First-principles data

Crystal  Symmetry  Case  Method  Remark  Result  experimental value
1T-PtS2  P-3m1  at 3 GPa  HSE06+D3(BJ)  -  atomic volume 16.0 Å³ per atom  PtS2 (P-3m1) at ambient pressure: volume = 18.26 Å³/atom (diffraction)
Ag2Ni3Ba  P6/mmm, hexagonal  -  PBEsol+DMFT  -  computed band gap 0.00 eV  -
ZrCa6Se8  Fm-3m, cubic  -2.25% biaxial strain in (001), no Poisson relaxation  PET-MAD-S 1.6 (machine-learned potential)  without LO-TO splitting  highest optical phonon frequency at Γ 281 1/cm  -
Ti2NiAu  P4mm  +1.2% biaxial strain in the (100) plane  HSEsol  -  average DOS within approximately ±0.2 eV of the Fermi level 0.472 states/eV per atom; avg. Fermi velocity vF 4.345 10⁵ m/s; energy relative to the unstrained structure 2.797 meV/atom; mean biaxial stress (tension positive) 2.523 GPa  -
InScSe2  P6_3/mmc, hexagonal  -  DFT-r2SCAN  -  E_f -1.37 eV per atom  -
LiAuSn  P63/mmc  -  DFT-PBEsol  -  300 K lattice-scattering resistivity in the basal plane 20.25 micro-ohm cm; phonon-induced electrical resistivity in the c direction at 300 K 13.43 micro-ohm cm; electron-phonon interaction constant lambda 0.635; average distance an electron travels between collisions at 300 K 8.257 nm  -
NbTaCa4N6  C2, monoclinic  -  optB88-vdW  -  computed Eg (direct) 1.588 eV  -
anhydrous copper nitroprusside (CuFeC5N6O)  -  -  PBEsol+U  -  total magnetic moment per atom 0.07 μB per atom  -
Al4YLa3S12  Pm, monoclinic  -  MACE-MPA-0 (machine-learned potential)  -  B0 77 GPa  -
Al2PSb  R3m, rhombohedral  (0001) in-plane biaxial strain of +2.4%  LAK  -  atomic volume 26.4 Å³ per atom  -
HgCd2Mg2Se5  Imm2, orthorhombic  -  PBEsol+D3  without LO-TO splitting  highest optical phonon frequency at Γ 309 1/cm  -
ZnSnSe2  P6_3mc, hexagonal  -  optB88-vdW  -  computed Eg (direct) 0.790 eV  -
Al3InN3P  Pm, monoclinic  -2.25% biaxial strain in (001), no Poisson relaxation  DFT-HSE06  -  computed band gap 0.77 eV  -
chalcopyrite ZnSiP2  I-42d, tetragonal  -3% axial strain along [110] at fixed cross-section  DFT-r2SCAN  without LO-TO splitting  highest optical phonon frequency at Γ 509 1/cm  unstrained ZnSiP2 (I-42d): highest zone-centre phonon = 494 cm⁻¹ (optical phonon spectroscopy)
Cd2La4SrBaO10  I422, tetragonal  -  r2SCAN+D3(BJ)-ATM  without LO-TO splitting  highest optical phonon frequency at Γ 637 1/cm  -
BeCa2O3  Imm2  -  DFT-PBEsol  -  computed band gap 2.40 eV  -
Bi3Ir4Hf4Sb  P-43m, cubic  -  MACE-MPA-0 (machine-learned potential)  -  vt (polycrystal) 2.112 km/s; ΘD (elastic) 250.7 K  -
PbSi6C  P3m1  -  PET-OMat-S (machine-learned potential)  -  E_f 0.45 eV per atom  -
NiPtCo2  I4/mmm, tetragonal  (100) in-plane biaxial strain of -1%  DFT-r2SCAN  -  atomic volume 12.0 Å³ per atom  -
Al4InN5  Imm2, orthorhombic  (001) in-plane biaxial strain of -3%  DFT-r2SCAN  -  longest Al–neighbour distance in the first coordination sphere 1.906 Å; lattice strain perpendicular to the (001) planes 3.149 %  -
stannite Cu2CdSnSe4  I-42m  +4.5% uniaxial strain along [001]  DFT-PBEsol  without LO-TO splitting  highest optical phonon frequency at Γ 220 1/cm  -
In2Cd2O5  R3m, rhombohedral  -  MACE-MPA-0 (machine-learned potential)  -  softest optical mode frequency at q = 0 (negative if unstable) 38.84 1/cm  -
La10MgCd  I4/mmm  -  DFT-PBEsol  -  softest optical mode frequency at q = 0 (negative if unstable) 40.34 1/cm  -
bromellite (BeO)  -  -0.75% [0001] uniaxial strain  DFT-r2SCAN  -  atomic volume 6.8 Å³ per atom  unstrained BeO (P63mc): volume = 6.90 Å³/atom (diffraction)
Al3Ni4Nb2Ge3  I4/mmm, tetragonal  -  DFT-PBEsol  -  softest optical mode frequency at q = 0 (negative if unstable) 87.36 1/cm  -
PdRb2OSe  Imm2, orthorhombic  strained +1.8% in shear between [010] and [001]  DFT-PBEsol  -  softest optical mode frequency at q = 0 (negative if unstable) 49.70 1/cm  -
Zr4AsO2S  P-6m2, hexagonal  -  MACE-MPA-0 (machine-learned potential)  -  atomic volume 16.1 Å³ per atom  -
In5Sb3Se3  Pmm2  -  DFT-HSE06  -  computed band gap 0.43 eV  -
SnPb3Te4  R-3m, rhombohedral  -  DFT-r2SCAN  -  atomic volume 34.2 Å³ per atom  -
Cu3BaSi  R3m, rhombohedral  -  r2SCAN+SOC  -  atomic volume 19.5 Å³ per atom  -
MgGa2SiN4  Pmm2  -  HSE12  -  computed Eg (direct) 3.354 eV  -
Co7Ag  Fm-3m  -  EAM (force field)  -  longitudinal sound velocity vl (polycrystalline) 5.076 km/s; vt (polycrystal) 2.443 km/s; ΘD (elastic) 356.5 K  -